First-principles data

When UAsS (P4/nmm) is measured, the volume is 20.41 Å³/atom (diffraction). Calculations on UAsS in P4/nmm, No. 129 with MACE-MPA-0 (machine-learned potential) yield a cell volume per atom of 20.0 Å³/atom.
With SevenNet-l3i5 (machine-learned potential), we obtain for VSiP in P4/nmm, No. 129 a lowest ω_opt(Γ) (< 0 if imaginary) of 72.97 cm^-1.
Experiment gives LuAsO4 (I41/amd) a volume of 12.53 Å³/atom (diffraction). With MACE-MPA-0 (machine-learned potential), we obtain for LuAsO4 in P21/c a cell volume per atom of 11.0 Å³/atom.
Experiment gives unstrained C10H18Br2N4S2Sn (P-1) a volume of 11.75 Å³/atom (293 K, diffraction). With r²SCAN+D3(BJ), we obtain for C10H18Br2N4S2Sn in P-1, No. 2 (-2.4% strain applied along the [010] axis) (remark: doubtful: the cells may differ in a second way, such as a distortion that only some of them made, so their differences needn't come from the stated change) a cell volume per atom of 11.0 Å³/atom.
In the lab, C6H10O6 (C2) at ambient pressure shows a volume of 9.23 Å³/atom (296 K, diffraction). Calculations on C6H10O6 in C2, No. 5 (at 2 GPa) with HSE06+D3 yield a cell volume per atom of 8.0 Å³/atom.
With HSE06, we obtain for CdHgZn2S4 in I-42m (+2% uniaxial strain along [001], other dimensions held) a calculated Eg of 1.95 eV.
With MACE-MPA-0 (machine-learned potential), we obtain for La3Mg4Lu in P4/mmm (+1.5% biaxial strain in the (001) plane) a cell volume per atom of 30.2 Å³/atom.
With revTPSS, we obtain for Li4OBr2 in I4/mmm, No. 139 ((110) biaxial strain, ε = -1%) a cell volume per atom of 14.2 Å³/atom.